Formula; Symmetry; System; Method; Remark; Result; expt.
Sb2RuAlO6; C2/m; at 3 GPa; DFT (LDA); -; magnetization M 0.00 μB/atom; -
3R-molybdenum disulfide; R3m; +1.5% (0001) biaxial strain; GFN1-xTB (tight binding); "doubtful: it relaxed to a cell whose proportions differ from the given one's by over 8%; without LO-TO splitting"; highest Γ-point phonon frequency 394 cm⁻¹; unstrained MoS2 (P63/mmc): highest zone-centre phonon = 470 cm⁻¹ (300 K, infrared reflectivity)